Calculated properties

When Bi12SnO20 (I23) is calculated with DFT-PBEsol, the calculated maximum gap around the Fermi energy is 2.240 eV and the calculated electronic gap between occupied and empty levels is 2.240 eV. In the lab, it shows a band gap of 2.86 eV (powder, 295 K, diffuse reflectance). When a neutral Rh vacancy in RhPtNi2Ge2 (P4mm) (24-atom cell, from the pure elements) is calculated with DFT-r2SCAN, the energy of formation is 0.90 eV. We ran HISS on LaGe (Cmcm, No. 63) and found that its D(E) averaged from about 0.2 eV below to about 0.2 eV above E_F is 0.525 states/eV per atom. When Sn5S4Se6 (P3m1) is calculated with HSE06+D3, the calculated maximum gap around the Fermi energy is 1.179 eV and the calculated electronic gap between occupied and empty levels is 1.179 eV. In experiments on SnS0.8Se1.2 (alloy, P-3m1), the band gap is 1.53 eV (300 K, piezoreflectance). We ran r2SCAN+D4 on MgCa5S6(010) surface (C2/m, No. 12) (5.9 Å film) and found that its calculated electronic band gap is 1.98 eV. We ran DFT-r2SCAN on the (010) surface of CoAsS (Pmn21) (13.6 Å film) and found that its D(E) averaged from about 0.2 eV below to about 0.2 eV above E_F is 0.174 states/eV per atom. When the Sn_Sb defect (site 1 of 4) in Al5In2Sb7 (Imm2, No. 44) (1 in 14) is calculated with TPSS, the calculated maximum gap around the Fermi energy is 0.456 eV and the calculated electronic gap between occupied and empty levels is 0.000 eV. We ran DFT-r2SCAN on the Ge_Sn defect (site 2 of 3) in Sn4Zn3AgCa2 (C222, No. 21) (1 in 12) and found that its unit-cell edge length a is 6.367 Å, its lattice constant b is 6.336 Å, its unit-cell parameter c is 11.51 Å, its average distance from the dopant site to its 4 nearest neighbors is 2.635 Å and its lattice volume change on a per-atom basis is -1.539 %. When Ti substituting for V in HfVGa (Imma) (1 in 12) is calculated with DFT-r2SCAN, the unit-cell edge length a is 5.003 Å, the lattice constant b is 5.275 Å, the unit-cell parameter c is 7.504 Å, the average distance from the dopant site to its 6 nearest neighbors is 2.616 Å and the lattice volume change on a per-atom basis is 0.624 %. We ran optB88-vdW on a neutral Fe-on-Ta antisite in Ba3FeTa2O9 (P-3m1) (30-atom cell) and found that its D(E) averaged from about 0.4 eV below to about 0.4 eV above E_F is 0.215 states/eV per atom, its spin polarization around the Fermi energy is -57.15 %, its net spin magnetisation per cell is 12.48 Bohr magnetons and its maximum local spin moment is 3.926 Bohr magnetons. When the P_Ge defect (site 1 of 8) in SnGe8Si3 (P3m1, No. 156) (1 in 32) is calculated with DFT (LDA) (remark: doubtful), the net spin magnetisation per cell is 0.000 Bohr magnetons and the maximum local spin moment is 0.000 Bohr magnetons. We ran DFT-PBEsol on MgSc3Zn (Cmcm) (remark: without LO-TO splitting) and found that its ω_max(Γ) is 283 cm⁻¹.